[PBEsol] GaAlN2 (R-3m): lattice constant a = 2.927 Å, lattice constant c = 14.34 Å, density = 5.841 g/cm³, mean distance to the nearest neighbour = 2.056 Å, shortest distance from N to its first shell of neighbours = 2.042 Å, longest distance from N to its first shell of neighbours = 2.098 Å
[r2SCAN+rVV10] zinc-blende ZnO: volume = 11.8 Å³ per atom; vs measured: ZnO (P63mc): volume = 11.90 Å³/atom (293 K, diffraction)